First-principles data

compound, space group, theory, volume [Å^3/atom], experimental value
Ca2ScS4, Cmmm, r²SCAN, 25.1, -
Th3Fe14Be, P-62m, r²SCAN, 15.1, -
ZrNiCu2, Pmmn, r²SCAN, 13.9, -
Fe3WO6, Ia-3, r2SCAN+U, 10.9, -
Fe2ScSbS5, P1, r2SCAN+rVV10, 21.5, -
Ca6GaGeN2, Fm-3m, PBEsol, 21.9, -
RhPd2, R-3m, r²SCAN, 14.8, -
Nb2SiO4, Fd-3m, r²SCAN, 10.8, -
Cu3SiO3, P21, r²SCAN, 12.4, -
BiSc2AlTe5, P3m1, r2SCAN+rVV10, 31.4, -
Ti3Mn2Si3, P63/mcm, r²SCAN, 13.6, -
MgZn2Se3, Imm2, r²SCAN, 23.9, -
4H-SrMnO3, P63/mmc, r2SCAN+U, 11.7, volume 11.64 Å³/atom (diffraction)
AgAsSe3, P21, r2SCAN+rVV10, 25.2, -
ordered Ge0.75Si0.25O2, P3221, r²SCAN, 13.3, -
BiAsS3, P212121, r2SCAN+rVV10, 24.3, -
Bi2SO5, P-1, r2SCAN+rVV10, 14.4, -
AgSbTe3, C2/m, r2SCAN+rVV10, 28.8, -
Ba3N2, C2/m, r²SCAN, 32.0, -
Ba3SrCu2Se4, P1, r²SCAN, 30.4, -
Y12FeCo4Pb, Immm, r²SCAN, 25.1, -
Hf3TiN5, C2/m, r²SCAN, 12.1, -
MnAlZrO5, Cc, r2SCAN+U, 10.8, -
BaCu3Ga5, P21/m, r²SCAN, 17.6, -